cubic lithium bismuthide, +2.4% biaxial strain in the (001) plane
functional: PBE+D3(BJ)
lowest zone-center optical phonon frequency (negative if imaginary): 170.8 cm-1

Mn2Ni in I4/mmm
functional: r²SCAN
remark: not the ground state
average DOS within approximately ±0.2 eV of the Fermi level: 1.163 states/eV per atom
⟨v$_{F}$⟩: 2.502 10⁵ m/s
DOS spin polarization near E$_{F}$: 45.60 %
max. atomic spin moment m$_{s}$: 2.893 μ_B

As$_{3}$Ga$_{2}$In$_{4}$Sb$_{3}$ in Amm2
functional: PBE
formation energy: 0.00 eV atom⁻¹

metatelluric acid (H$_{2}$TeO$_{4}$) in P2$_{1}$2$_{1}$2$_{1}$
functional: PBE0@PBE
calculated minimum direct band gap: 4.295 eV

Ga2SeS, sheet, +4.5% biaxial strain in its plane
functional: PBEsol
remark: without LO-TO splitting
highest-frequency Γ mode without LO–TO splitting: 315 cm-1

Ni$_{3}$Pd in P$\bar{6}$m2
functional: EAM (force field)
mean atomic volume: 12.1 A^3/atom

Cs2HgBiF6 in Fm-3m
functional: PBE
calculated bandgap: 0.00 eV

CrFeNi$_{2}$ in Pmmm, +1.6% biaxial strain in the (001) plane
functional: MEAM (force field)
elastic strain energy: 5.270 meV atom⁻¹
⟨σ$_{∥}$⟩ (tension positive): 4.553 GPa

PbSe, sheet
functional: LDA
hole eff. mass (directional harmonic avg.): 0.113 m0

HfO$_{6}$Pb$_{2}$Sn in R3m
functional: HSE06@PBE
calculated bandgap: 4.50 eV

S$_{8}$Sn$_{3}$Ti in R$\bar{3}$m
functional: r²SCAN
remark: doubtful: it includes the strain energy of another functional's geometry
formation energy: -0.71 eV atom⁻¹

thortveitite-type magnesium pyroarsenate
functional: PBEsol
calculated minimum direct band gap: 3.369 eV

Li2Nb4O11 in C2/m
functional: r2SCAN+rVV10
mean atomic volume: 13.1 A^3/atom

FeNiPt in P3m1, -0.5% biaxial strain in the (0001) plane
functional: WC
average DOS within approximately ±0.2 eV of the Fermi level: 0.873 states/eV per atom
⟨v$_{F}$⟩: 4.028 10⁵ m/s
DOS spin polarization near E$_{F}$: -57.13 %
max. atomic spin moment m$_{s}$: 2.820 μ_B

rock-salt MgSe in Fm-3m
functional: r²SCAN
remark: without LO-TO splitting
highest-frequency Γ mode without LO–TO splitting: 184 cm-1

GeSc$_{2}$SeTe$_{3}$ in Imm2, +0.8% uniaxial strain along [010]
functional: r²SCAN
mean atomic volume: 28.3 A^3/atom

wurtzite indium nitride in P6$_{3}$mc
functional: r²SCAN
single-crystal elastic constant C44: 50.56 GPa
Voigt-Reuss-Hill Poisson ratio ν$_{VRH}$: 0.323
Vickers hardness H$_{V}$ from an empirical formula: 8.507 GPa
longitudinal wave speed c$_{L}$ in a polycrystal: 5.600 km/s
polycrystalline transverse sound velocity: 2.866 km/s
θ$_{D}$ from the mean sound velocity: 382.6 K
measured: nanoindentation hardness = 8.8 GPa (295 K, nanoindentation on the basal faces), Debye temperature = 660 K (wurtzite, calorimetric, calorimetry); InN (P63mc): C44 = 55 GPa (film, grazing-incidence inelastic x-ray scattering)

PbZnS2 in R-3m, -1.5% biaxial strain in the (0001) plane
functional: rev-vdW-DF2
mean atomic volume: 25.2 A^3/atom

CuIr in C2/m
functional: optB88-vdW
average DOS within approximately ±0.2 eV of the Fermi level: 1.283 states/eV per atom

tsumoite (bismuth monotelluride)
functional: PBE+D3(BJ)
mean atomic volume: 33.7 A^3/atom
measured: volume = 33.89 Å³/atom (diffraction)

Co4B3 in C2/c
functional: PET-OMat-S (machine-learned potential)
lowest zone-center optical phonon frequency (negative if imaginary): 111.1 cm-1

FeMnNi$_{5}$Pd in P4/mmm
functional: PET-OMat-S (machine-learned potential)
lowest zone-center optical phonon frequency (negative if imaginary): 135.6 cm-1

MoTi in Pm$\bar{3}$m
functional: PBE
average DOS within approximately ±0.2 eV of the Fermi level: 1.806 states/eV per atom
⟨v$_{F}$⟩: 4.019 10⁵ m/s

Ga2Al2SbAs3 in R3m, +4.5% biaxial strain in the (11-20) plane
functional: PBEsol
lattice parameter along the a axis: 8.426 Å
unit-cell edge length c: 20.96 Å
mass density: 4.321 g/cm³
average nearest-neighbor distance ⟨d$_{NN}$⟩: 2.524 Å
shortest Ga nearest-neighbour distance: 2.507 Å
first-shell Ga bond distance (max.): 2.673 Å

Al$_{2}$NiRu in P4/mmm, +0.8% uniaxial strain along [001]
functional: PW91
average DOS within approximately ±0.2 eV of the Fermi level: 0.368 states/eV per atom
⟨v$_{F}$⟩: 5.167 10⁵ m/s
elastic strain energy: 0.664 meV atom⁻¹
stress along the uniaxial loading direction (positive for tension): 1.997 GPa

Nb$_{3}$Ta in Pm$\bar{3}$n
functional: PBEsol
bulk elastic modulus: 185 GPa

hafnium silicate (HfSiO$_{4}$) in P321
functional: MACE-MPA-0 (machine-learned potential)
formation energy: -3.14 eV atom⁻¹
measured: HfSiO4 (hafnon (zircon structure), I41/amd): formation enthalpy = -2050.6 kJ/mol (298 K, drop solution calorimetry)

AlGaN$_{2}$ in P$\bar{6}$m2
functional: GW (G₀W₀@PBE)
calculated bandgap: 2.96 eV

As$_{4}$In$_{5}$Sb in R3m
functional: HSEsol
calculated bandgap: 0.00 eV

half-Heusler BiNiSc
functional: SevenNet-0 (machine-learned potential)
remark: without LO-TO splitting
highest-frequency Γ mode without LO–TO splitting: 183 cm-1

Al$_{4}$MoTi in F222
functional: LDA
calculated bandgap: 0.00 eV

Nb$_{2}$Se$_{8}$TaV in Cmmm
functional: HSE06
calculated bandgap: 0.00 eV